Computed values

Crystal & Symmetry & System & experiment & Functional & Volume per atom [A^3/atom] \\
\hline
AcOCl (actinium oxychloride) & P4/nmm & - & volume 21.31 Å³/atom (diffraction) & PBEsol & 20.8 \\
Ag2Hg(CN)2Br2 & P4mm & - & - & r2SCAN+rVV10 & 25.5 \\
NbPO5 & Pc & no spin & NbPO5 (P4/n): volume 11.97 Å³/atom (298 K, diffraction) & r²SCAN & 14.2 \\
NbBe5 & P6/mmm & - & - & PBE & 9.5 \\
Pb2IBr2Cl & Pmc21 & - & - & optB88-vdW & 31.6 \\
AgCu2VTe4 & P-42m & - & - & r2SCAN+rVV10 & 26.9 \\
KPO2F2 (potassium difluorophosphate) & Pnma & - & volume 15.87 Å³/atom (diffraction) & r²SCAN & 15.4 \\
Li2TlBi3F16 & P-4 & - & - & r²SCAN & 13.8 \\
Li10Ni2Mn3O15 & C2/m & - & - & r2SCAN+U & 8.1 \\
ZnBeSi2O6 & C222 & - & - & r²SCAN & 12.3 \\
Ti2NbSi & I-4 & - & - & r²SCAN & 16.4 \\
Ta2AlC MAX phase & P63/mmc & - & - & r²SCAN & 14.3 \\
1T-TiTe2 & P-3m1 & - & volume 26.76 Å³/atom (diffraction) & LDA & 24.6 \\
RuBe3 & Pmmn & - & - & r²SCAN & 9.2 \\
NaAuGa & Imm2 & - & - & r²SCAN & 20.5 \\
Sn(BF4)F & P-1 & - & - & r²SCAN & 14.0 \\
Zr2O(PO4)2 (zirconium oxide phosphate) & Cmce & - & volume 13.06 Å³/atom (diffraction) & r²SCAN & 13.3 \\
KI3Cl2 & Cmcm & - & - & r2SCAN+rVV10 & 38.4 \\
Li2AgBiSe3 & R3m & - & - & r2SCAN+rVV10 & 22.4 \\
Be7B & Fm-3m & - & - & r²SCAN & 7.7 \\
Na3Zn2SbO6 & C2/m & - & - & r²SCAN & 11.1 \\
C15 ZrMo2 & Fd-3m & - & volume 18.20 Å³/atom (diffraction) & r²SCAN & 18.3 \\
BaPb2(AsO4)2 & R-3m & - & - & r²SCAN & 14.8 \\
α-tellurium monoiodide & P-1 & - & volume 38.50 Å³/atom (diffraction) & r2SCAN+D4 & 39.9 \\